Calculations on K3GdF6 (P21/m) with r2SCAN+rVV10 yield a V/N of 16 Å³ per atom.
With r2SCAN, we obtain for triclinic Cs$_4$Pb$_3$P$_4$S$_{15}$ (P1, triclinic) a V/N of 31 Å³ per atom.
Calculations on orthorhombic LuRhO$_3$ (Pnma, orthorhombic) with r2SCAN+rVV10 yield a V/N of 11 Å³ per atom.
Experiment gives Cs2HfF6 (P-3m1) a volume of 19.65 Å³/atom (diffraction). Calculations on cubic Cs$_2$HfF$_6$ (Fm$\bar{3}$m, cubic) with r2SCAN yield a V/N of 22 Å³ per atom.
In experiments on YB4 (P4/mbm), the volume is 10.16 Å³/atom (diffraction). Calculations on tetragonal YB$_4$ (P4/mbm, tetragonal) (ISPIN = 1) with r2SCAN yield a V/N of 10 Å³ per atom.
As measured, Mn5O8 (C2/m) has a volume of 10.42 Å³/atom (diffraction). Calculations on rhombohedral Mn$_5$O$_8$ (R$\bar{3}$m, rhombohedral) with r2SCAN yield a V/N of 11 Å³ per atom.
With r2SCAN+U, we obtain for rhombohedral NiRuF$_6$ (R$\bar{3}$, rhombohedral) a V/N of 12 Å³ per atom.
With r2SCAN+U, we obtain for triclinic Pr$_4$Mn$_3$GeO$_{12}$ (P$\bar{1}$, triclinic) a V/N of 12 Å³ per atom.
Calculations on tetragonal TlBiO$_2$ (I$\bar{4}$m2, tetragonal) with PBEsol yield a V/N of 21 Å³ per atom.
With r2SCAN, we obtain for orthorhombic YRhB$_4$ (Pbam, orthorhombic) a V/N of 10 Å³ per atom.
Measurements on BaCrO4 (Pnma) find a volume of 15.38 Å³/atom (diffraction). With r2SCAN, we obtain for tetragonal BaCrO$_4$ (I4$_1$/a, tetragonal) a V/N of 16 Å³ per atom.
Experiment gives RhSn2 (I4/mcm) a volume of 19.25 Å³/atom (diffraction). With PBE, we obtain for tetragonal RhSn$_2$ (I4/mcm, tetragonal) a V/N of 20 Å³ per atom.
Calculations on monoclinic KSi$_2$N$_3$ (C2/c, monoclinic) with r2SCAN yield a V/N of 12 Å³ per atom.
Calculations on double perovskite Bi$_2$NiMnO$_6$ (P2$_1$/c, monoclinic) with r2SCAN+U yield a V/N of 12 Å³ per atom.
With r2SCAN, we obtain for K2BaSnSe4 (I-42m) a V/N of 31 Å³ per atom.
As measured, YP3O9 (P21/m) has a volume of 14.33 Å³/atom (diffraction). Calculations on YP3O9 (P-6c2) with r2SCAN yield a V/N of 17 Å³ per atom.
With r2SCAN+rVV10, we obtain for CsGaTe3 (P21/c) a V/N of 39 Å³ per atom.
Calculations on monoclinic HgPdS$_2$ (P2$_1$/c, monoclinic) with r2SCAN yield a V/N of 21 Å³ per atom.
With HSE06, we obtain for rhombohedral LuCd$_2$NbO$_6$ (R3, rhombohedral) a V/N of 13 Å³ per atom.
Calculations on tetragonal Tl$_3$Cr$_4$F$_{13}$ (I4/mmm, tetragonal) with r2SCAN yield a V/N of 14 Å³ per atom.
Calculations on orthorhombic Ru$_3$Rh$_5$ (Cmmm, orthorhombic) with PBE yield a V/N of 14 Å³ per atom.
With r2SCAN, we obtain for monoclinic YHfNbO$_6$ (Pc, monoclinic) a V/N of 12 Å³ per atom.
With r2SCAN, we obtain for tetragonal CsKLaTaO$_5$ (P4/nmm, tetragonal) a V/N of 18 Å³ per atom.
Calculations on cubic Cs$_2$HgRhF$_6$ (Fm$\bar{3}$m, cubic) with r2SCAN yield a V/N of 18 Å³ per atom.
Experiment gives RbNdS2 (R-3m) a volume of 29.06 Å³/atom (293 K, diffraction). With PBE, we obtain for RbNdS2 (R-3m) a V/N of 30 Å³ per atom.
With r2SCAN, we obtain for trigonal LiMnTe$_2$ (P3m1, trigonal) a V/N of 30 Å³ per atom.
With r2SCAN, we obtain for rhombohedral Ti$_2$FeNiSb$_2$ (R3m, rhombohedral) a V/N of 17 Å³ per atom.
Experiment gives FeF3 (R-3c) a volume of 12.98 Å³/atom (diffraction). With r2SCAN+U, we obtain for FeF3 (P63/mcm) a V/N of 14 Å³ per atom.
Calculations on orthorhombic KB$_2$PO$_6$ (Fdd2, orthorhombic) with r2SCAN yield a V/N of 11 Å³ per atom.
With r2SCAN, we obtain for hexagonal Cr(IO$_3$)$_3$ (P6$_3$, hexagonal) a V/N of 15 Å³ per atom.
With r2SCAN, we obtain for monoclinic CoGeAs (P2$_1$/c, monoclinic) a V/N of 15 Å³ per atom.
In experiments on KHSO4 (Pbca), the volume is 13.96 Å³/atom (294 K, diffraction). With r2SCAN+rVV10, we obtain for orthorhombic KHSO$_4$ (P2$_1$2$_1$2$_1$, orthorhombic) a V/N of 13 Å³ per atom.